DFT results

| Compound | Symmetry | System | Functional | Remark | V/N [Å³ per atom] | expt. |
|---|---|---|---|---|---|---|
| CaZr2TeO8 | Cmmm, orthorhombic | - | DFT-PBEsol | - | 12.7 | - |
| ZrSn2O6 | P-31m, trigonal | - | SevenNet-l3i5 (machine-learned potential) | - | 12.7 | - |
| MgPbBr4 | P2/m, monoclinic | - | r2SCAN+D3(BJ) | - | 31.0 | - |
| wurtzite InAs | P63mc, hexagonal | -0.8% [0001] uniaxial strain | GFN1-xTB (tight binding) | - | 28.0 | unstrained InAs (F-43m): volume 27.79 Å³/atom (diffraction) |
| Mo2PtNi | Cmmm, orthorhombic | - | DFT (LDA) | - | 13.7 | - |
| SnGe4C7 | P3m1, trigonal | - | DFT (LDA) | - | 11.0 | - |
| D022 TaPd3 | - | - | CHGNet 0.3.0 (machine-learned potential) | - | 15.6 | volume 15.01 Å³/atom (diffraction) |
| Al3PAsSb | C2221, orthorhombic | - | DFT-r2SCAN | - | 24.0 | - |
| Al3BP3As | Pmm2, orthorhombic | - | DFT-r2SCAN | - | 18.6 | - |
| MnZn4 | Im-3m, cubic | - | DFT-r2SCAN | not the ground state | 18.8 | - |
| RbAlSiO4 | I-4, tetragonal | - | vdW-DF-cx | - | 16.5 | - |
| Ni3S | Cmcm, orthorhombic | +1.5% (001) biaxial strain | DFT-r2SCAN | - | 11.6 | - |